## NaMnCrTe2 (I-4m2)
r2SCAN+rVV10 results
formation enthalpy: -0.57 eV per atom

## Fr4RbAu5 (P4/m)
HSEsol results
calculated band gap Eg: 0.80 eV

## BiNiF6 (R-3)
r2SCAN+U results
magnetic moment per atom: 0.13 μB per atom

## CoPt2Se4 (C2/m)
r2SCAN results
largest local moment: 1.64 μ_B
magnetisation μ0M: 0.00 T
spin polarization ratio at the Fermi energy (absolute value): 0.0 %
magnetic energy difference ΔE = E_other − EFM (lowest-energy other order): -13 meV per magnetic atom

## Cs2KCd3P3 (P4/nmm)
HSE06 results
calculated smallest valence-to-conduction band separation at the same k-point: 1.19 eV

## BiPtTeCl (Pca21)
r2SCAN+rVV10 results
magnetic moment per atom: 0.00 μB per atom

## Cs8Fe2O3Se4 (P-3m1)
r2SCAN+rVV10 results
calculated smallest valence-to-conduction band separation at the same k-point: 1.78 eV

## KEuO2 (R-3m)
HSE06 results
largest local moment: 5.92 μ_B
magnetisation μ0M: 1.04 T
magnetic energy difference ΔE = E_other − EFM (lowest-energy other order): 0.0 meV per magnetic atom

## Li2CuNi2O5 (Cm)
r2SCAN results
ρ_calc: 5.42 g/cm3
energy relative to competing phases: 17 meV/atom
energy of cohesion: 4.44 eV per atom

## 2H-PbI2
optB86b-vdW results
atomic volume: 42.2 Å³/atom
experiment: volume = 41.79 Å³/atom (diffraction)

## VFeSb (P-3m1)
PBE results
largest local moment: 1.89 μ_B
magnetisation μ0M: 0.05 T
spin polarization ratio at the Fermi energy (absolute value): 11 %
magnetic energy difference ΔE = E_other − EFM (lowest-energy other order): -72 meV per magnetic atom

## Cu2MnO4 (Imma), compare: mixture
LDA against the same mixture results
LDA decomposition energy (compound minus competing-phase mixture): 30 meV/atom

## NiPdP4 (P21/c)
HSE06 results
calculated band gap Eg: 0.36 eV

## NH4FeF3 (P-4m2)
r2SCAN+rVV10 results
magnetic moment per atom: 0.00 μB per atom

## LuPdAl (P-62m)
PBEsol results
magnetic moment per atom: 0.00 μB per atom

## CeY2As3 (P-3m1)
r2SCAN results
remark: the magnetic order is undecided
magnetic moment per atom: 0.15 μB per atom